FeRuRh10 (space group C2/m) | HSE (remark: not the ground state) | electronic density of states near the Fermi level (within about 0.4 eV): 0.782 states/eV per atom | spin polarization P close to the Fermi level: 11.84 % | maximum local spin moment: 3.765 μB
AlNiPtCo2Si (space group I212121) | r²SCAN | electronic density of states near the Fermi level (within about 0.4 eV): 0.836 states/eV per atom | frequency of the highest optical mode at Γ in the computed cell: 431.4 cm-1
Ru2CaBa3O9 (space group P-3m1) | SCAN | electronic density of states near the Fermi level (within about 0.4 eV): 0.618 states/eV per atom
Mo2ReNbSe8 (space group Pmm2), under biaxial strain of -1.5% in the (010) plane | DFT-LDA | electronic density of states near the Fermi level (within about 0.4 eV): 0.455 states/eV per atom
tetragonal MnN | PBEsol+SOC | electronic density of states near the Fermi level (within about 0.4 eV): 0.449 states/eV per atom | maximum local spin moment: 3.137 μB | maximum absolute site-resolved orbital moment m_orb: 0.003 μB [experiment: MnN (θ, tetragonally distorted rocksalt, I4/mmm): ordered moment 3.3 μB (for Mn, 298 K, neutron powder diffraction)]
GaIn3N3Sb (space group Cm) | GGA-PBEsol (remark: doubtful) | electronic density of states near the Fermi level (within about 0.4 eV): 0.194 states/eV per atom
AlBiO2 (space group C2/m) | optB88-vdW | electronic density of states near the Fermi level (within about 0.4 eV): 0.143 states/eV per atom
PtSrSi3 (space group Fmm2) | SG4 | electronic density of states near the Fermi level (within about 0.4 eV): 0.296 states/eV per atom
CrWTa4 (space group P4/mmm) | r²SCAN | electronic density of states near the Fermi level (within about 0.4 eV): 1.000 states/eV per atom
Ti3MoN2 (space group Imma), on the lattice of HfTi3N2 | GGA-PBEsol | electronic density of states near the Fermi level (within about 0.4 eV): 0.701 states/eV per atom
GaIrO4 (space group I41md) | HSE | electronic density of states near the Fermi level (within about 0.4 eV): 0.170 states/eV per atom | Voigt–Reuss–Hill shear modulus: 109.9 GPa | Hill-averaged Young's modulus: 288.3 GPa | C11: 485.5 GPa | C12: 73.35 GPa | C13: 180.5 GPa
TaW3Si2C6 (space group P3m1) | r²SCAN | electronic density of states near the Fermi level (within about 0.4 eV): 0.446 states/eV per atom
Zr2CrPt (space group Cmmm) | HSE | electronic density of states near the Fermi level (within about 0.4 eV): 0.658 states/eV per atom | spin polarization P close to the Fermi level: -28.13 % | maximum local spin moment: 3.275 μB
TaNb5S6 (space group P-31m), +1% biaxial strain in the (0001) plane | r2SCAN+SOC | electronic density of states near the Fermi level (within about 0.4 eV): 0.600 states/eV per atom | energy difference ΔE with respect to the unstrained lattice: 2.685 meV/atom | mean biaxial stress (tension positive): 2.922 GPa
LaGa2Al2 (space group Fmmm) | HSE | electronic density of states near the Fermi level (within about 0.4 eV): 0.385 states/eV per atom
Ge3InGaTe6 (space group R3m), lattice parameters set to Ge3BiGaTe6 values | DFT-LDA | electronic density of states near the Fermi level (within about 0.4 eV): 0.308 states/eV per atom
B2 AlRu | GGA-PBEsol | electronic density of states near the Fermi level (within about 0.4 eV): 0.773 states/eV per atom | Voigt–Reuss–Hill shear modulus: 114.7 GPa | Hill-averaged Young's modulus: 293.3 GPa | C11: 338.4 GPa | C12: 162.0 GPa | C44: 136.7 GPa [experiment: shear modulus 106 GPa (polycrystal, experimental column of Table 8), Young's modulus 271 GPa (polycrystal, experimental column of Table 8)]
CaNi4O8 (space group R-3m), -0.5% uniaxial strain along [0001] | DFT-LDA | electronic density of states near the Fermi level (within about 0.4 eV): 0.542 states/eV per atom | spin polarization P close to the Fermi level: 25.43 % | maximum local spin moment: 1.245 μB
Ga2ZrLuLa (space group F222) | HSE | electronic density of states near the Fermi level (within about 0.4 eV): 0.787 states/eV per atom | formation energy referenced to the I4/mmm phases of LaLu2Ga2 and LaZr2Ga2: 48.73 meV/atom
Ta8Si3C (space group P422) | r²SCAN | electronic density of states near the Fermi level (within about 0.4 eV): 0.491 states/eV per atom
AlB2-type MnB2 (space group P6/mmm) | DFT-LDA | electronic density of states near the Fermi level (within about 0.4 eV): 0.353 states/eV per atom | maximum local spin moment: 1.885 μB [experiment: ordered moment 2.6 μB (for Mn, 77 K)]
Ag2Sr (space group C2/m) | GGA-PBEsol | electronic density of states near the Fermi level (within about 0.4 eV): 0.379 states/eV per atom | frequency of the highest optical mode at Γ in the computed cell: 143.1 cm-1
ZnWTa2 (space group P4/mmm) | r2SCAN+SOC | electronic density of states near the Fermi level (within about 0.4 eV): 0.449 states/eV per atom
Mo3W3Pt2 (space group C2) | r2SCAN+SOC | electronic density of states near the Fermi level (within about 0.4 eV): 0.749 states/eV per atom